cesium hexafluorozirconate(10-10) (space group P-3m1), 16.1 Å slab by DFT (LDA) -> electron affinity 0.7 eV
GaCu2Ba (space group R-3m) by SevenNet-l3i5 (machine-learned potential) -> volume 23 Å³/atom
Si4CGe3 (space group Pm), neutral C vacancy (site 1 of 2), 32-atom cell, from the pure elements by PET-OMat-S (machine-learned potential) -> formation energy 0.2 eV
aluminum chloride (space group C2/m), 2D sheet, number of layers: 3 by PBE+D3(BJ) -> ionization energy 7.8 eV
ZrSSe, neutral Se vacancy in a sheet, 36-atom cell by DFT (r2SCAN) -> work function 5.0 eV
PdNiSi2 (space group Pmn21), (010) surface, 16.1 Å film by WC -> work function 4.7 eV
ordered HgTe0.75Se0.25 (space group P-43m) by hybrid DFT (HSE06) -> calculated widest gap near the Fermi level 0.208 eV, calculated gap between filled and empty levels 0.208 eV
wurtzite aluminum phosphide (space group P63mc) by DFT-PBE -> mean electronic relative permittivity 8.200; vs measured: AlP (F-43m): electronic permittivity 7.54
Al2Fe4NbTa (space group R-3m) by DFT-PBE -> elastic constant C33 397.8 GPa, elastic constant C44 133.5 GPa, Poisson's ratio (Hill average) 0.243, longitudinal speed of sound in a polycrystal 6.698 km/s, transverse speed of sound in a polycrystal 3.901 km/s, elastic Debye temperature 548.4 K
Al5GaAsP5 (space group Pmm2), neutral aluminum-on-phosphorus antisite (Al_{P}) (next to 2 Al and 2 Ga), 24-atom supercell by DFT-PBE (remark: doubtful: the moment doesn't fit the electron count, so bands are partly filled on this k-mesh) -> net spin moment of the cell 0.560 μB, largest spin moment on one atom 0.045 μB
NbSi3C4 (space group P3m1) by LAK -> density of states within about 0.4 eV of the Fermi level 0.230 states/eV per atom
Li2TiF6 (space group P42/mnm), Bi substituting for Ti, 1 in 4 by DFT-PBE -> substitution energy 7.4 eV
niobium diselenide (space group P63/mmc), 2D sheet, number of layers: 3 by PBE+D3(BJ) -> work function 5.0 eV
CoPd (space group R-3m) by DFT-PBE -> volume 13 Å³/atom
Co2Pd, (110) film, about 7 Å thick ({100} on the underlying cubic axes), with Ir for the outermost Pd by DFT-PBEsol -> density of states within about 0.2 eV of the Fermi level 1.281 states/eV per atom, spin polarisation near the Fermi level -53.90 %, largest spin moment on one atom 1.851 μB
InBi2SbTe6 (space group Pm), 2D sheet, 1 ML by hybrid DFT (HSE06) (remark: doubtful) -> electron affinity 4.9 eV
LaCe2O3 (space group P-3m1), neutral lanthanum interstitial (La_{i}), 24-atom supercell by r2SCAN+D3(BJ)-ATM (remark: doubtful) -> density of states within about 0.4 eV of the Fermi level 1.070 states/eV per atom
beta-gallium oxide(001), 11.2 Å slab by DFT (r2SCAN) -> electron affinity 5.2 eV; vs measured: Ga2O3 (C2/m): electron affinity 4 eV (approximate)
tantalum diarsenide(001) (space group C2/m), 6.7 Å slab by DFT-PBEsol -> surface energy 2.1 J/m2
delta′-niobium nitride (space group P63/mmc), neutral missing nitrogen atom (V_{N}), 36-atom simulation cell, N-rich chemical potentials by RPBE (remark: doubtful: it includes the strain energy of another functional's geometry) -> formation energy 2.8 eV
Ag2GaVTe4 (space group I-4) by DFT (LDA) -> largest spin moment on one atom 1.776 μB
zinc telluride(110) (space group F-43m), 6.4 Å slab by DFT (LDA) -> electron affinity 4.0 eV; vs measured: ZnTe (zincblende, F-43m): electron affinity 3.53 eV (300 K)
antimony trisulfide (space group R-3m), 2D sheet, number of layers: 3 by DFT (r2SCAN) -> ionization energy 5.6 eV
cubic perovskite KBiO3 (space group Pm-3m) by DFT-PBE (remark: doubtful) -> density of states within about 0.4 eV of the Fermi level 0.336 states/eV per atom
Zr2Ti3N5 (space group R-3m), Hf substituting for Zr, 1 in 8 by DFT-PBEsol -> density of states within about 0.4 eV of the Fermi level 0.369 states/eV per atom
Ta2N2SeS (space group P4mm) by DFT-PBEsol -> bulk modulus 210 GPa
PbInTe2 (space group R-3m), chlorine on the tellurium site (Cl_{Te}), with 12.5% chlorine by DFT-PBE -> lattice constant a 4.533 Å, lattice constant c 22.56 Å, mean distance from the doped site to its 6 nearest neighbours 3.248 Å, change in volume per atom 0.786 %
PtIr3(0001) (space group P63/mmc), 4.5 Å slab by DFT (LDA) (remark: doubtful: it includes the strain energy of another functional's geometry) -> surface energy 2.3 J/m2
Bi4I3Br (space group Cm) by PBE+D3(BJ) -> volume 39 Å³/atom
Si2COS(010) (space group Cc), 12.3 Å slab by DFT-PBEsol -> electron affinity 4.1 eV
Al2GaAs3(100) (space group I-4m2), 10.1 Å slab by DFT-PBEsol -> calculated band gap 0.7 eV
CdMgSSe(11-20) (space group P3m1), 6.3 Å slab by DFT-PBE -> surface energy 0.4 J/m2